{"formula": "β-BiAgSe2", "case": "at 1.5 gigapascals", "xc": "DFT-LDA", "median of the optical transition energies [eV]": 2.164}
{"formula": "W-Co compound WCo2", "sg": "C2/m, no. 12", "case": "at 12 gigapascals", "xc": "HISS", "calculated energy gap [eV]": 0.00}
{"formula": "copper iron oxide CuFeO2", "sg": "P63/mmc, no. 194", "case": "90° spiral spin structure", "xc": "GGA-PBEsol", "magnetic moment [μB per atom]": 0.00, "expt.": "CuFeO2 (delafossite, rhombohedral, R-3m): saturation moment per atom 1.25 μB (powder, in a saturating field, 8 K, pulsed-field magnetization)"}
{"formula": "iron aluminum germanide FeAlGe", "sg": "I4mm, no. 107", "xc": "SevenNet-0 (machine-learned potential)", "cell volume per atom [Å3/atom]": 13.0}
{"formula": "Co4Fe2Si3Ge", "sg": "Pmm2, no. 25", "case": "uniaxially strained by -2% along [001]", "xc": "PET-OMat-S (machine-learned potential)", "total energy per atom referenced to zero strain [meV/atom]": 3.813, "σ_uniaxial (tensile > 0) [GPa]": -5.161}
{"formula": "strontium scandium niobium oxide Sr2ScNbO6", "sg": "I4/m, no. 87", "xc": "r2SCAN meta-GGA", "remark": "doubtful", "CBM effective mass [m_e]": 0.79}
{"formula": "TiBa2GeO6", "sg": "P4/mmm, no. 123", "case": "in the Ba2ZrGeO6 lattice", "xc": "HSE06 hybrid DFT", "mean nearest-neighbour (NN) spacing [angstrom]": 2.168, "mean bond length between the Ti site and its 6 nearest neighbours [angstrom]": 2.041}
{"formula": "Sr-Ir-Cd compound Sr2IrCd2", "sg": "C2/m, no. 12", "xc": "GAM", "E_f [eV per atom]": 0.03}
{"formula": "CoPb2", "sg": "C2/m", "xc": "optB86b-vdW", "remark": "doubtful: it includes the strain energy of another functional's geometry", "E_f [eV per atom]": 0.29}
{"formula": "Bi3In3ZrTe8", "sg": "R-3m", "xc": "r2SCAN meta-GGA", "polycrystalline shear modulus in the Voigt-Reuss-Hill approximation [GPa]": 20.65, "VRH Young's modulus [GPa]": 50.12, "C11 [GPa]": 64.69, "C12 [GPa]": 14.81, "C13 [GPa]": 18.81}
{"formula": "Pd-Au-In-Bi compound PdAu2InBi", "sg": "P3m1, no. 156", "xc": "HSE06 hybrid DFT", "cell volume per atom [Å3/atom]": 24.6}
{"formula": "Mn-Au compound MnAu7", "sg": "Fm-3m, no. 225", "case": "in the MnRh7 lattice", "xc": "HSE06 hybrid DFT", "calculated energy gap [eV]": 0.00}
{"formula": "hafnium zirconium titanium silicide HfZrTi2Si8", "sg": "Pm, no. 6", "case": "+0.8% (100) biaxial strain", "xc": "r2SCAN meta-GGA", "cell volume per atom [Å3/atom]": 15.6}
{"formula": "wurtzite-stannite HgCu2GeS4", "case": "at 4 gigapascals", "xc": "GGA-PBEsol", "cell volume per atom [Å3/atom]": 18.6, "expt.": "HgCu2GeS4 (I-42m) at ambient pressure: volume 19.84 Å³/atom (diffraction)"}
{"formula": "Zr-Ir compound ZrIr7", "sg": "Fm-3m, no. 225", "case": "uniaxially strained by -2% along [110]", "xc": "GGA-PBEsol", "density of states within about 0.2 eV of the Fermi energy [states/eV per atom]": 0.717, "total energy per atom referenced to zero strain [meV/atom]": 10.50, "σ_uniaxial (tensile > 0) [GPa]": -11.83}
{"formula": "GaB4P4Sb", "sg": "Imm2", "xc": "MACE-MPA-0 (machine-learned potential)", "cell volume per atom [Å3/atom]": 14.4}